{"compound": "B3 OZn", "system": "+1.2% strain applied along the [001] axis", "method": "DFT (PBEsol)", "theoretical band gap [eV]": 0.56, "experiment": "unstrained OZn (zinc blende, F-43m): band gap = 3.27 eV"}
{"compound": "monoclinic C₃N₂V₆", "space_group": "C2/m, No. 12", "method": "DFT (PBEsol)", "elastic Debye temperature [K]": 845.0}
{"compound": "cubic ordered Mg₀.₂₅Zn₁.₇₅Ge", "space_group": "P4̄3m, No. 215", "method": "HSE06 hybrid DFT", "remark": "doubtful: the cell and its end members may not have kept one structure", "energy of mixing from Mg2Ge and Zn2Ge in the Fm-3m structure [meV/atom]": 2.371}
{"compound": "tetragonal AgZn₃", "space_group": "I4/mmm, No. 139", "method": "r2SCAN meta-GGA", "resistivity from phonons at 300 K (in the basal plane) [μΩ cm]": 6.576, "resistivity from phonons at 300 K (along c) [μΩ cm]": 8.274, "electron-phonon coupling constant λ": 0.423, "electrons' mean free path at 300 K [nm]": 14.26, "experiment": "Ag0.25Zn0.75 (alloy, P63/mmc): electron–phonon coupling constant = 0.312"}
{"compound": "hexagonal BaOSeZn", "space_group": "P6₃mc, No. 186", "method": "PBEsol+U", "hole mass (harmonic mean over directions) [m_e]": 0.425}
{"compound": "TiCr5Ga2", "space_group": "P-4m2", "method": "MACE-MPA-0 (machine-learned potential)", "volume [Å³ per atom]": 12.8}
{"compound": "orthorhombic AlCuNi₂", "space_group": "Pmmm, No. 47", "method": "HSE06 hybrid DFT", "remark": "without LO-TO splitting", "highest zone-center phonon frequency [cm⁻¹]": 327}
{"compound": "hexagonal CGa₂Mo₂", "space_group": "P6₃/mmc, No. 194", "method": "HSE06 hybrid DFT", "theoretical band gap [eV]": 0.00, "experiment": "band gap = 0 eV (metallic, no gap)"}
{"compound": "LuAuO2", "space_group": "P63/mmc", "method": "DD-r2SCANH+SOC", "theoretical band gap [eV]": 3.75}
{"compound": "orthorhombic CuLaPt₂", "space_group": "Cmmm, No. 65", "method": "DFT (PBEsol)", "volume [Å³ per atom]": 17.8}
{"compound": "tetragonal Nb₂PdTi₃", "space_group": "P4/mmm, No. 123", "method": "r2SCAN meta-GGA", "density of states within about 0.2 eV of the Fermi level [states/eV per atom]": 1.272, "Drude plasma energy (mean over directions) [eV]": 4.806, "Drude plasma energy (in the basal plane) [eV]": 5.548, "Drude plasma energy (along c) [eV]": 2.780, "resistivity times mean free path, ρλ (mean over directions) [10⁻¹⁶ Ω m²]": 7.558, "resistivity times mean free path, ρλ (in the basal plane) [10⁻¹⁶ Ω m²]": 5.706}
{"compound": "CaTiIr2Ge", "space_group": "I-4m2", "method": "HISS", "lowest optical phonon at the zone centre (negative if imaginary) [cm⁻¹]": 118.1}
{"compound": "L12 Pt3Ge", "space_group": "Pm-3m", "method": "DFT (PBEsol)", "volume [Å³ per atom]": 15.0}
{"compound": "hexagonal GaN₂Nb₄Si", "space_group": "P6̄m2, No. 187", "method": "HSE12", "density of states within about 0.2 eV of the Fermi level [states/eV per atom]": 0.344}
{"compound": "trigonal S₂Se₄SiSn₂", "space_group": "P3m1, No. 156", "system": "at 3 GPa", "method": "rVV10", "lowest optical phonon at the zone centre (negative if imaginary) [cm⁻¹]": 28.01}
{"compound": "orthorhombic ordered AlP₀.₄Sb₀.₆", "space_group": "Imm2, No. 44", "method": "r2SCAN meta-GGA", "mean electron effective mass [electron masses]": 0.37}